We ran DFT (PBEsol) on a neutral Tl-on-Sb antisite defect (TlSb) in TlSbPBr in No. 160 (28 atoms per supercell) and found that its DOS within ~0.4 eV of EF is 0.177 states/eV per atom.
We ran PET-OMAD-S (machine-learned potential) on auricupride (Cu₃Au) and found that its mean atomic volume is 12.8 Å³ per atom. In experiments on Cu3Au (Pm-3m), the volume is 13.08 Å³/atom (diffraction).
When ordered Ge₀.₂Si₀.₈ in No. 160 is calculated with GFN1-xTB (tight binding), the calculated largest energy gap near the Fermi level is 0.262 eV and the calculated E_LUMO − E_HOMO is 0.262 eV. Experimentally, Ge0.2Si0.8 (alloy, amorphous) has an optical gap of 1.62 eV (film, hydrogenated (a-Si1-xGex:H), glow discharge).
When the MnP-type PtSi(001) surface (film 5.9 angstroms in thickness) is calculated with DFT (PBEsol), the workfunction is 4.70 eV. Experimentally, PtSi (Pnma) has a work function of 4.97 eV.
We ran DFT (PBEsol) on TiNbO4 in Cmmm and found that its DOS within ~0.2 eV of EF is 0.591 states/eV per atom.
When a sheet of AlCl3 in C2/m (1 layer) is calculated with PBE+D3(BJ), the electron affinity χ is 2.38 eV.
We ran DFT (PBE) on the (100) surface of Sr2TiNbO6 in I4/m (11.3 Å film) and found that its avg. NN distance rNN is 2.062 Å, its film thickness t from the outermost nuclear positions is 10.51 Å and its shortest interatomic distance is 1.789 Å.
When the neutral Co self-interstitial (Coᵢ) in Ru₃CoAl₆ in No. 156 (30-atom simulation cell, with respect to the elemental phases) is calculated with DFT (PBEsol), the ΔEf is -1.79 eV.
When Au substituting for Ni (next to 12 Ni) in Ni7Pt in Fm-3m (3.57% Au) is calculated with DFT (PBE), the unit-cell parameter a is 7.225 Å, the average bond length at the dopant site (12 nearest neighbors) is 2.628 Å and the relative change in volume per atom is 1.632 %.
We ran DFT (PBE) on a sheet of SnSeS (remark: doubtful: it includes the strain energy of another functional's geometry) and found that its E_form is -0.36 eV per atom.
We ran DFT (PBE) on TaPbS₂ in No. 187 and found that its mean atomic volume is 22.3 Å³ per atom.
We ran PBE+D3(BJ) on In2SbBi in P4mm (remark: doubtful) and found that its DOS within ~0.4 eV of EF is 0.280 states/eV per atom.